ZrPtGe (Pnma): theory against experiment

### Volume
| source | value | notes |
|---|---|---|
| HSEsol | 16.62 Å³/atom | calculated |
| r2SCAN | 17.13 Å³/atom | calculated |
| r2SCAN+D3(BJ)-ATM | 16.99 Å³/atom | calculated |
| PBEsol | 16.79 Å³/atom | calculated |
| PBE | 17.39 Å³/atom | calculated |
| PET-MAD-S 1.6 (machine-learned potential) | 17.17 Å³/atom | calculated |
| MACE-MPA-0 (machine-learned potential) | 17.36 Å³/atom | calculated |
| PET-OMAD-S (machine-learned potential) | 16.77 Å³/atom | calculated |
| r2SCAN+D4 | 17.01 Å³/atom | calculated |
| PET-OMat-S (machine-learned potential) | 17.4 Å³/atom | calculated |
| HSE06 | 16.99 Å³/atom | calculated |
| r2SCAN+SOC | 17.1 Å³/atom | calculated |
| r2SCAN+rVV10 | 16.97 Å³/atom | calculated |
| lab | 16.91 Å³/atom | 295 K, diffraction |